Simulation summary

AlCs2H5 (P4/mmm, #123) by HSE06 => density 3.122 g/cm³, mean distance to the nearest neighbour 2.080 Å, lattice constant a 6.389 Å, lattice constant c 3.881 Å, mean distance from the Cs site to its 10 nearest neighbours 3.059 Å
BaFeSeO6 (P312) by r2SCAN (remark: doubtful) => density 5.048 g/cm³, mean distance to the nearest neighbour 1.912 Å, lattice constant a 4.912 Å
CaN6 (Fddd, #70) by HSE06 => density 2.190 g/cm³, mean distance to the nearest neighbour 1.362 Å, lattice constant a 5.923 Å, lattice constant b 11.09 Å, lattice constant c 11.47 Å, mean distance from Ca to its 8 nearest neighbours 2.587 Å [expt.: density = 2.2 g/cm³, a = 5.954, b = 11.036, c = 11.331 Å (single crystal, single-crystal X-ray diffraction, on the paper's own axes)]
HfSnSi2O8 (Cmmm, #65) by r2SCAN => density 6.661 g/cm³, mean distance to the nearest neighbour 1.837 Å, lattice constant a 6.312 Å, lattice constant b 6.467 Å, lattice constant c 5.879 Å, mean distance from the Hf site to its 6 nearest neighbours 2.050 Å
Mg3Cd3S4Se2 (P3m1, #156) by r2SCAN => density 3.822 g/cm³, mean distance to the nearest neighbour 2.512 Å, lattice constant a 4.159 Å, lattice constant c 20.20 Å, mean distance from the Mg site to its 4 nearest neighbours 2.524 Å
CuRh2Pt (Cmmm, #65) by r2SCAN => density 14.05 g/cm³, mean distance to the nearest neighbour 2.664 Å, lattice constant a 5.328 Å, lattice constant b 7.676 Å, lattice constant c 2.685 Å, mean distance from the Cu site to its 12 nearest neighbours 2.688 Å
La2Al2Se3S (Cm) by HSE06 => density 5.166 g/cm³, mean distance to the nearest neighbour 2.605 Å, lattice constant a 8.484 Å, lattice constant b 8.259 Å, lattice constant c 5.975 Å, β of the conventional cell 112.7 °
MgZn3S4 (P-43m) by r2SCAN => density 3.561 g/cm³, mean distance to the nearest neighbour 2.354 Å, lattice constant a 5.458 Å, mean distance from the Mg site to its 4 nearest neighbours 2.422 Å